According to r²SCAN+SOC, YAu$_4$ (C2/m) has an electronic DOS in a window of about ±0.4 eV centered on the Fermi energy of 0.268 states/eV per atom.
According to r2SCAN meta-GGA, a neutral Zr vacancy defect (16-fold site) in Zr$_4$ZnO$_2$ (P2$_1$/m) (28 atoms/cell) has a largest displacement of a host atom of 0.406 Å.
According to r2SCAN meta-GGA, Hf$_3$ZrTi$_4$Ge$_4$ (Amm2) has an electronic DOS in a window of about ±0.4 eV centered on the Fermi energy of 0.861 states/eV per atom and a ΔH$_{mix}$ relative to HfTiGe (I4/mmm) and ZrTiGe (I4/mmm) of 0.906 meV per atom.
According to DFT (PBEsol), a (110)-oriented PrAlGe surface (I4$_1$md) (thickness t = 4.4 Å) (remark: doubtful) has an electronic DOS in a window of about ±0.2 eV centered on the Fermi energy of 2.691 states/eV per atom.
At the DFT-LDA level, a substitutional Co impurity at the Pt site in RuPt$_2$Al$_4$ (R$\bar{3}$m) (1-in-8 replacement) shows an electronic DOS in a window of about ±0.4 eV centered on the Fermi energy of 0.382 states/eV per atom.
According to DFT (PBEsol), a substitutional Zn impurity at the Au site in Zr$_4$AuSnC$_2$ (P$\bar{6}$m2) (1-in-4 replacement) (remark: doubtful) has a ΔE$_{sub}$ of 0.58 eV.
At the r2SCAN meta-GGA level, a substitutional Ni impurity at the Ru site in tetragonal SRO (I4/mcm) (1-in-8 replacement) shows an a-axis length of 5.505 Å, a unit cell dimension c of 7.984 Å, an average distance from the impurity site to the 6 nearest atoms of 2.019 Å and an atomic volume change ΔΩ/Ω$_0$ of -0.286 %.
As measured, NaBr (Fm-3m) has a volume of 26.65 Å³/atom (305 K, diffraction). At the rev-vdW-DF2 level, rock-salt sodium bromide shows a V/N of 26.1 A^3/atom.
At the HSE06 hybrid DFT level, Na$_2$SrSnCl$_6$ (R3) shows an a-axis length of 7.226 Å and a unit cell dimension c of 19.14 Å.
According to r2SCAN meta-GGA, Mn$_4$Ir$_2$Rh$_4$Pt$_2$AlGa$_3$ (Fmm2) (remark: doubtful: it includes the strain energy of another functional's geometry) has a formation energy from the elements of -0.71 eV atom⁻¹.
According to DFT (PBEsol), a (100)-oriented ZrCuSi$_2$ surface (P4/nmm) (thickness t = 5.5 Å) has a surface formation energy of 2.14 J/m².
When undoped InGaO3 (β-Ga2O3 type, C2/m) is measured, the band gap is 3.3 eV (approximate). At the DD-r²SCANH level, a substitutional Ir impurity at the In site in hexagonal InGaO$_3$ (P6$_3$/mmc) (1-in-8 replacement) (remark: doubtful) shows a computed max. energy gap near E$_F$ of 2.634 eV.
According to MVS, a (11-20) film of Sc$_4$Pt$_2$CuZn (t$_{film}$ ≈ 9 Å, surface ∥ parent {110}_cubic) has a computed band gap of 0.00 eV.
According to DFT (PBEsol), the (001) surface of TbB12 (Fm-3m) (7.4 Å film) has a mean distance to the closest neighbouring atom of 1.743 Å, a distance between the top and bottom atomic planes of the slab of 5.967 Å and a shortest interatomic distance of 1.637 Å.
At the PET-MAD-S 1.6+D3(BJ) (machine-learned potential) level, a (100)-oriented SrAgTeF surface (P4/nmm) (thickness t = 4.3 Å) shows a surface formation energy of 0.67 J/m².
At the r²SCAN+SOC level, MgHg2SSe2 (Cmc21) (remark: doubtful: it includes the strain energy of another functional's geometry) shows a formation energy from the elements of -0.69 eV atom⁻¹.